Q: What does GW (G0W0 from PBE) give for hexagonal molybdenum(IV) telluride (under 0.5 GPa)?
A: The theoretical band gap is 0.9 eV.
Experiment gives MoTe2 (P63/mmc) at ambient pressure a band gap of 1.0 eV (indirect, bulk).

Q: What does PBEsol give for Co2PdNi2 (space group R-3m) (under 5 GPa)?
A: The theoretical band gap is 0.0 eV.

Task: estimate the LDA result for SnGa2O4 (space group Ama2) ([001], [100] shear strain component = +4.5%).
Answer: theoretical band gap 2.9 eV

Q: What does PBEsol give for corundum V2O3 (space group R-3c) (on the lattice of Cr2O3)?
A: The theoretical band gap is 0.0 eV.
Experimentally, unstrained V2O3 (phase not stated) has a band gap of 0.6 eV (approximate, insulating phase below about 150 K).

Task: estimate the HSE06 result for ThZr2O6 (space group C2/m) (cell parameters taken from ThTi2O6).
Answer: theoretical band gap 5.9 eV

Q: What does HSE06@PBE give for ordered Sn0.25Ge0.75S0.25Se0.75 (space group Pm) (under uniaxial strain of -1.5% in the [001] direction)?
A: The theoretical band gap is 1.1 eV.

Task: estimate the GLLB-SC result for ordered MgS0.5Te0.5 (space group P4/mmm) (under 2 GPa).
Answer: theoretical band gap 2.7 eV

Q: What does GW (G0W0 from LDA) give for RbNbO3 (space group P4mm)?
A: The theoretical band gap is 3.3 eV.

Task: estimate the optB88-vdW result for Si5C (space group I-4m2) (under uniaxial strain of +2% in the [001] direction).
Answer: theoretical band gap 0.0 eV

Q: What does HSE06@PBE give for Ba3B2As4 (space group P212121)?
A: The theoretical band gap is 1.9 eV.

Task: estimate the GW (G0W0 from PBEsol) result for silver aluminum oxide (space group P63/mmc).
Answer: theoretical band gap 2.7 eV
Experimentally, AgAlO2 (orthorhombic β, Pna21) has a band gap of 2.95 eV.

Q: What does HSE06@PBE give for CaIrO3-type gallia?
A: The theoretical band gap is 3.1 eV.
When Ga2O3 (C2/m) is measured, the band gap is 4.9 eV (direct).

Q: What does HSEsol give for ScInN2 (space group P-3m1)?
A: The theoretical band gap is 1.7 eV.

Task: estimate the PBE result for MoSTe (space group P3m1).
Answer: theoretical band gap 0.0 eV

Task: estimate the PBE0 result for BaPbCrNbO6 (space group F-43m).
Answer: theoretical band gap 4.1 eV

Q: What does PBE give for bcc elemental silver?
A: The theoretical band gap is 0.0 eV.
When Ag (Fm-3m) is measured, the band gap is 0 eV (a metal, no gap).

Task: estimate the LAK result for NiAg7 (space group Cmmm).
Answer: theoretical band gap 0.0 eV

Q: What does r2SCAN+rVV10 give for Mn2P2S3Se3 (space group R3) (+1% biaxial strain in the (0001) plane, other dimensions held)?
A: The theoretical band gap is 1.8 eV.

Task: estimate the PBE result for CsCl-type lead(II) telluride.
Answer: theoretical band gap 0.0 eV
In experiments on PbTe (rock salt, Fm-3m), the band gap is 0.31 eV (300 K).

Q: What does r2SCAN give for HgCdSTe (space group P3m1)?
A: The theoretical band gap is 0.0 eV.

Q: What does SCAN give for ordered In0.25Ga0.25Al0.5P (space group Cm) (-4.5% (001) biaxial strain)?
A: The theoretical band gap is 1.2 eV.

Task: estimate the PBEsol result for TaWC2 (space group P3m1).
Answer: theoretical band gap 0.0 eV

Q: What does PBE give for ordered Rb0.5K0.5MgF3 (space group Fm-3m)?
A: The theoretical band gap is 6.9 eV.

Task: estimate the PBE result for dolomite-type SrB2SnO6 ((0001) biaxial strain, ε∥ = +3%, ε⊥ = 0).
Answer: theoretical band gap 3.2 eV

Q: What does PBEsol+D3(BJ) give for Zn2CdS3 (space group Cmc21)?
A: The theoretical band gap is 1.6 eV.

Task: estimate the HSE06@PBE result for strontium hafnium oxide (space group Cmcm).
Answer: theoretical band gap 5.8 eV
Experiment gives SrHfO3 (cubic perovskite, Pm-3m) a band gap of 6.1 eV.

Task: estimate the PBEsol result for a nanosheet of ordered GaTe0.5Se0.5 (ε_biax = +3% in plane).
Answer: theoretical band gap 1.1 eV

Q: What does rev-vdW-DF2 give for SnSb2Te4 (space group R-3m) (remark: doubtful: the gap is so narrow that the bands may be crossed or inverted)?
A: The theoretical band gap is 0.1 eV.

Q: What does rev-vdW-DF2 give for GeSnO2 (space group P4mm)?
A: The theoretical band gap is 0.8 eV.

Task: estimate the PBE result for K2AuAlI6 (space group P4/mmm).
Answer: theoretical band gap 0.0 eV

Q: What does HSE06@PBE give for cubic antiperovskite Na3OCl?
A: The theoretical band gap is 3.6 eV.

Q: What does PBE give for NiCoPt6 (space group P4mm) (remark: not the ground state)?
A: The theoretical band gap is 0.0 eV.